Calculated properties

* Li2ZnIn2Se4S in Cm, #8: r2SCAN0 calculated E_gap 3.35 eV
* Ca3N2 (calcium nitride) in P-3m1, #164, under biaxial strain of +2.4% in the (10-10) plane, other dimensions fixed: hybrid DFT (HSE06) calculated E_gap 2.44 eV; vs measured: unstrained Ca3N2 (α, anti-bixbyite, Ia-3): band gap 1.55 eV
* Sr2GaSi3 in Pmm2: HISS+SOC calculated E_gap 0.00 eV
* ordered Ga0.25Al0.75N in P-4m2, #115, -1% (100) biaxial strain: DFT (r2SCAN) calculated E_gap 3.78 eV; vs measured: Ga0.25Al0.75N (alloy, P63mc): band gap 5.2 eV (film, doped, 295 K, photoluminescence)
* chalcostibite copper antimony disulfide, -0.8% (001) biaxial strain: TASK calculated E_gap 1.40 eV; vs measured: unstrained CuSbS2 (Pnma): band gap 1.5 eV (approximate)
* Cu5In in C2/m, #12, +3% (001) biaxial strain: DFT (LDA) calculated E_gap 0.00 eV
* Ag4TiTeS3 in Cm, #8: hybrid DFT (HSE06) calculated E_gap 2.02 eV
* BaMgAl3 in I-4m2, #119, +2% strain along [100], no Poisson relaxation: MS-PBEl calculated E_gap 0.00 eV